First-principles data

crystal & space group & method & volume [Å3/atom] & experiment \\
\hline
intermetallic TiCr$_{2}$ & No. 227 & DFT-PBEsol & 13.0 & TiCr2 (P63/mmc): volume = 14.05 Å³/atom (diffraction) \\
ordered In$_{0.8}$Al$_{0.2}$As$_{0.2}$Sb$_{0.8}$ & No. 160 & DFT-r2SCAN & 32.7 & - \\
intermetallic Mn$_{3}$Co$_{4}$Al & No. 63 & PET-OMat-S (machine-learned potential) & 11.5 & - \\
scandium telluride (ScTe$_{3}$) & No. 63 & rev-vdW-DF2 & 28.0 & - \\